Computed values

Within DFT-PBEsol, BaSrZr2O6 (P4/mmm) (P4/mmm order with 33% unlike pairs) is found to have a density of 5.817 g/cm³ and a mean distance to the nearest neighbour of 2.242 Å. Within DFT-PBE, PbTiO₃ (#155) is found to have a volume of 13.9 Å³/atom. Measurements on PbTiO3 (P4mm) find a volume of 12.63 Å³/atom (diffraction). Cd₆HgTe₇ (#160) was studied in PET-OMat-S (machine-learned potential), where its elastic constant C44 equals 10.95 GPa, its Poisson's ratio (Hill average) equals 0.333, its longitudinal speed of sound in a polycrystal equals 2.975 km/s, its transverse speed of sound in a polycrystal equals 1.488 km/s and its elastic Debye temperature equals 149.9 K. A two-dimensional crystal of TaWS₃Se (uniaxial strain εyy = +1%, y in-plane and ⊥ shortest lattice vector) was studied in DFT-PBE (remark: doubtful), where its work function equals 5.64 eV. RbLiTa₂O₆ (#38) was studied in MACE-MPA-0+D3(BJ) (machine-learned potential), where its energy of formation equals -2.79 eV/atom. Ta2NbTiN4 (P3m1) was studied in r2SCAN+SOC, where its density of states within about 0.4 eV of the Fermi level equals 0.291 states/eV per atom. PbGeSi₁₄ (#111) was studied in PET-MAD-S 1.6 (machine-learned potential), where its elastic constant C44 equals 60.26 GPa. Within DFT-PBE, In3As2Sb (Pm) is found to have a computed band gap of 0.00 eV.